Calculated properties

| Formula | Symmetry | Case | Method | Remark | Result | experiment |
|---|---|---|---|---|---|---|
| ZrTa4C5 | C2/m | biaxial ε_∥ = +1.2%, (001) plane | DFT (LDA) | - | density of states within about 0.2 eV of the Fermi level 0.296 states/eV per atom | - |
| SrRuO3 | Pm-3m | on the lattice of SrHfO3 | DFT-PBE | - | density of states within about 0.2 eV of the Fermi level 0.364 states/eV per atom; spin polarisation near the Fermi level -25.44 % | - |
| Zr3TaAl2C2 | P3m1 | uniaxial strain ∥ [0001]: -0.75% | DFT-PBE | - | density of states within about 0.2 eV of the Fermi level 0.364 states/eV per atom; energy relative to the unstrained cell 0.582 meV/atom; uniaxial stress, positive in tension -1.443 GPa | - |
| Ta2NbSi6 | C222 | biaxial ε_∥ = -1%, (001) plane | BLYP | - | density of states within about 0.2 eV of the Fermi level 0.345 states/eV per atom | - |
| ordered Hf0.5Ti0.5N | P4/mmm | - | DFT (LDA) | - | density of states within about 0.2 eV of the Fermi level 0.394 states/eV per atom; mean Fermi velocity 7.612 10⁵ m/s | - |
| PtNi3Ge2Si2 | Pm | (001) biaxial strain, ε_∥ = +1.5%, ε_⊥ = 0 | DFT (LDA) | - | density of states within about 0.2 eV of the Fermi level 0.314 states/eV per atom | - |
| WC-type TaC | P-6m2 | - | DFT-PBEsol | - | density of states within about 0.2 eV of the Fermi level 0.809 states/eV per atom; mean Fermi velocity 3.762 10⁵ m/s; Drude plasma energy (mean over directions) 5.592 eV; Drude plasma energy (in the basal plane) 6.002 eV; Drude plasma energy (along c) 4.665 eV; resistivity times mean free path, ρλ (mean over directions) 6.812 10⁻¹⁶ Ω m² | TaC (Fm-3m): plasma energy 7.9 eV (fit to optical phase data) |
| Bi3Sb2Te5 | R-3m | P = 6 GPa | DFT-PBEsol | - | density of states within about 0.2 eV of the Fermi level 0.523 states/eV per atom | - |
| RuNiAl2 | P4/mmm | - | DFT (LDA) | - | density of states within about 0.2 eV of the Fermi level 0.238 states/eV per atom; mean Fermi velocity 6.150 10⁵ m/s | - |
| LuPb2AsS6 | P4/mmm | - | revTPSS | - | density of states within about 0.2 eV of the Fermi level 0.703 states/eV per atom | - |
| PtCu3Sn4 | P2/m | biaxial ε_∥ = -1%, (010) plane | vdW-DF-cx | doubtful | density of states within about 0.2 eV of the Fermi level 0.352 states/eV per atom | - |
| InGa2AsBi2 | Cm | cell parameters taken from InAl2AsBi2 | DFT-PBEsol | doubtful | density of states within about 0.2 eV of the Fermi level 0.097 states/eV per atom | - |